{"formula": "rhombohedral Sb2SeTe2", "sg": "R3m", "case": "free-standing 2D crystal, layer number N = 1", "xc": "HSEsol", "calculated bandgap energy [eV]": 1.12, "lab value": "bulk Sb2SeTe2 (alloy, R-3m): band gap = 0.24 eV (300 K, infrared transmission)"}
{"formula": "rhombohedral ordered Ba0.5Sr0.5F2", "sg": "R-3m", "case": "(11-20)-oriented surface, 8.6 Å thick", "xc": "HSE06@PBE", "calculated bandgap energy [eV]": 7.46}
{"formula": "NiTe", "case": "(10-10) film, about 14 Å thick", "xc": "PBEsol", "calculated bandgap energy [eV]": 0.00}
{"formula": "β-molybdenum diboride", "case": "(11-20)-oriented surface, 4.5 Å thick", "xc": "LDA", "calculated bandgap energy [eV]": 0.00, "lab value": "bulk MoB2 (phase not stated): band gap = 0 eV (a metal, no gap)"}